CaPdSn2O6 (Cmmm) by HSE → calculated band-gap energy 1.94 eV
Li4Mg2Bi2Se (P-3m1) by HSE → calculated band-gap energy 1.47 eV
La2Lu3YMoSb2 (Amm2) by r²SCAN → calculated band-gap energy 0.00 eV
Tl3ScIn2Se6 (P-3m1) by HSE → calculated band-gap energy 0.75 eV
Li2Mg3ZrO6 (C2/m) by HSE → calculated band-gap energy 6.05 eV
C54 TiSi2 (Fddd) by r²SCAN → calculated band-gap energy 0.00 eV [measured: band gap = 0 eV (a metal, no gap)]
PbCdTeO6 (P312) by HSE → calculated band-gap energy 2.18 eV
Al2W3N6 (P63/mcm) by HSE → calculated band-gap energy 0.89 eV